Simulation summary

TaV (Pm-3m) by WC → calculated bandgap 0.00 eV
Pd (Fm-3m) by vdW-DF2 → near-Fermi-level density of states (DOS, window half-width ≈ 0.2 eV) 2.451 states/eV per atom, mean Fermi speed 2.390 10⁵ m/s, Voigt–Reuss–Hill shear modulus 22.31 GPa, aggregate Young's modulus Y (VRH) 62.55 GPa, elastic stiffness constant C11 118.3 GPa, elastic stiffness constant C12 100.8 GPa; vs observed: shear modulus 44 GPa (ultrasonic pulse-echo overlap), Young's modulus 124 GPa (fcc), C11 227 GPa (single crystal), C12 177.1 GPa (single crystal, 293 K, ultrasonic)